Calculated properties

- corundum-type V2O3, under biaxial strain of +1% in the (11-20) plane: r²SCAN volume 10.1 Å³ per atom [measured: unstrained V2O3 (R-3c): volume 9.91 Å³/atom (diffraction)]
- Sr2CaB6O12 [#148], keeping the Ba2CaB6O12 lattice: HSE calculated band gap 6.61 eV
- Sn2Zn2SeTe3 [#156]: SevenNet-0+D3(BJ) (machine-learned potential) energy of formation -0.30 eV per atom
- SnGe2STe2 [#164]: PET-MAD-S 1.6 (machine-learned potential) shear modulus (Hill average) 28.60 GPa, Young's modulus (Hill average) 71.77 GPa, elastic constant C11 83.78 GPa, elastic constant C12 27.86 GPa, elastic constant C13 35.92 GPa, elastic constant C33 71.95 GPa
- SnGe2C3Si2 [#1], under biaxial strain of -1.2% in the (001) plane: HSE volume 14.0 Å³ per atom
- Zr2RuCo [#166]: PET-OMat-S (machine-learned potential) (remark: not the ground state) shear modulus (Hill average) 56.97 GPa, Young's modulus (Hill average) 152.4 GPa, highest zone-centre vibration of the computed cell 202.3 cm⁻¹, Poisson's ratio (Hill average) 0.338, longitudinal speed of sound in a polycrystal 5.275 km/s, transverse speed of sound in a polycrystal 2.609 km/s
- ZrSnSe4, 2D sheet, biaxial in-plane strain ε = -0.5%: GGA-PBEsol density of states within about 0.2 eV of the Fermi level 0.204 states/eV per atom, energy relative to the unstrained cell 0.531 meV/atom, mean in-plane stress, positive in tension -0.379 N/m
- SiO2 [I-42d], at 6 GPa: r²SCAN (remark: doubtful) hole mass (harmonic mean over directions) 4.973 m_e
- ZnNi3S4 [#215]: GGA-PBEsol density of states within about 0.2 eV of the Fermi level 0.858 states/eV per atom
- MgCdH4F8 [#22]: GGA-PBEsol volume 9.3 Å³ per atom
- Ti5In4Ge [#123]: WC density of states within about 0.2 eV of the Fermi level 0.791 states/eV per atom
- MgCu2SiSSe3 [#8], Cm-type order, 50% pairs of dissimilar atoms: GGA-PBEsol calculated band gap 0.70 eV
- Pt5Cu [#38]: r²SCAN energy of formation -0.01 eV per atom
- MgB2GeO6 [R-3]: G0W0+BSE binding energy of the lowest direct exciton 0.875 eV, energy of the lowest bright exciton 6.962 eV, refractive index at 589 nm with excitons 1.796
- Sc4InAl2N7 [R-3m], at 1.5 GPa: r²SCAN volume 10.7 Å³ per atom
- Hf3NbC3N [#38]: PBEsol+DMFT largest lasting moment of a d shell in the paramagnet 0.023 μB, largest instantaneous moment of a d shell 1.646 μB, mass enhancement of the quasiparticles 1.027
- α-BeO, uniaxially strained by -3.6% along [1-100]: Tersoff (force field) energy relative to the unstrained cell 13.43 meV/atom, uniaxial stress, positive in tension -16.10 GPa
- ZnRhTe [#216], keeping the MnRhTe lattice: SOGGA elastic constant C44 23.36 GPa, Poisson's ratio (Hill average) 0.425, longitudinal speed of sound in a polycrystal 4.311 km/s, transverse speed of sound in a polycrystal 1.552 km/s, elastic Debye temperature 199.2 K
- Sr2YInTe4 [#10]: PET-OMat-S (machine-learned potential) energy of formation -1.32 eV per atom
- CrRh2Pb [#139], under biaxial strain of -1% in the (001) plane: LDA (VWN) density of states within about 0.4 eV of the Fermi level 0.673 states/eV per atom, largest spin moment on one atom 2.788 μB
- Hg6S4SeTe [#156]: Stillinger-Weber (force field) shear modulus (Hill average) 19.85 GPa, Young's modulus (Hill average) 53.59 GPa, elastic constant C11 85.51 GPa, elastic constant C12 47.35 GPa, elastic constant C13 44.05 GPa, elastic constant C33 93.95 GPa
- Cr4Al11 [P-1], at 12 GPa: SOGGA (remark: doubtful: the cells may differ in a second way, such as a distortion that only some of them made, so their differences needn't come from the stated change) net moment 0.00 μB per atom
- GeSi7 [Cm], -1.6% biaxial strain in the (010) plane: Tersoff (force field) energy relative to the unstrained cell 6.582 meV/atom, mean in-plane stress, positive in tension -3.297 GPa
- GaIn4AsSb4 [R3m]: r²SCAN lattice constant a 4.525 Å, lattice constant c 55.46 Å, density 5.526 g/cm³, mean distance to the nearest neighbour 2.744 Å
- Ti2RuNiSb2 [#122]: HSE volume 17.8 Å³ per atom
- MgHf4TiNi6 [#44], under biaxial strain of +0.5% in the (001) plane: r²SCAN lattice constant a 4.395 Å, lattice constant b 6.309 Å, lattice constant c 13.17 Å, density 10.35 g/cm³, mean distance to the nearest neighbour 2.590 Å, shortest distance from Ni to its first shell of neighbours 2.508 Å
- TaV2N3 [#155]: r²SCAN elastic constant C33 912.1 GPa, elastic constant C44 253.7 GPa, Poisson's ratio (Hill average) 0.208, longitudinal speed of sound in a polycrystal 8.459 km/s, transverse speed of sound in a polycrystal 5.136 km/s, elastic Debye temperature 802.4 K
- Ti2InGe [#123]: GGA-PBEsol volume 16.8 Å³ per atom
- In5GaP4Sb2 [#25]: PET-MAD-S 1.6 (machine-learned potential) (remark: without LO-TO splitting) top optical phonon 327 cm⁻¹
- Y2CuGe6 [Amm2]: r2SCAN-L density of states within about 0.2 eV of the Fermi level 0.229 states/eV per atom
- HgRu2P [Cmcm]: r²SCAN energy of formation -0.19 eV per atom
- TiIrRhCd [#216]: HSE energy of formation -0.65 eV per atom